First-principles data

TiTaN in P3m1 by PBEsol+SOC -> electrical resistivity along the a axis at room temperature 28 μΩ-cm, resistivity parallel to c at room temperature 17 μΩ-cm
tetragonal Ti₅GaAl₄ in P4/mmm, #123 by r²SCAN -> electrical resistivity along the a axis at room temperature 14 μΩ-cm, resistivity parallel to c at room temperature 33 μΩ-cm
Ca2PtGe3 in P6/mmm by PBEsol+SOC -> electrical resistivity along the a axis at room temperature 53 μΩ-cm, resistivity parallel to c at room temperature 35 μΩ-cm
tetragonal Sr₂Sn₂AsP in P4mm, #99 by PBEsol+SOC -> electrical resistivity along the a axis at room temperature 30 μΩ-cm, resistivity parallel to c at room temperature 120 μΩ-cm
tetragonal Zr₃P in P4₂/n, #86 by GGA-PBEsol -> electrical resistivity along the a axis at room temperature 190 μΩ-cm, resistivity parallel to c at room temperature 210 μΩ-cm
hexagonal PrAuIn in P-62m, #189 by r²SCAN -> electrical resistivity along the a axis at room temperature 78 μΩ-cm, resistivity parallel to c at room temperature 28 μΩ-cm
YFe4Al8 in I4/mmm by GGA-PBEsol -> electrical resistivity along the a axis at room temperature 18 μΩ-cm, resistivity parallel to c at room temperature 36 μΩ-cm
rhombohedral TiTe₂ (titanium ditelluride) in R-3m, #166 by r²SCAN -> electrical resistivity along the a axis at room temperature 62 μΩ-cm, resistivity parallel to c at room temperature 900 μΩ-cm [lab value: TiTe2 (P-3m1): resistivity = 439 μΩ cm (single crystal, 295 K)]
TmAu3Al7 in R-3c by r²SCAN -> electrical resistivity along the a axis at room temperature 14 μΩ-cm, resistivity parallel to c at room temperature 42 μΩ-cm
hexagonal LaPtSn in P-62m, #189 by PBEsol+SOC -> electrical resistivity along the a axis at room temperature 77 μΩ-cm, resistivity parallel to c at room temperature 33 μΩ-cm
Hf2AlN MAX phase in P63/mmc by r²SCAN -> electrical resistivity along the a axis at room temperature 16 μΩ-cm, resistivity parallel to c at room temperature 23 μΩ-cm
hexagonal Y₃IrPt₂Sn₃ in P-62m, #189 by r²SCAN -> electrical resistivity along the a axis at room temperature 31 μΩ-cm, resistivity parallel to c at room temperature 12 μΩ-cm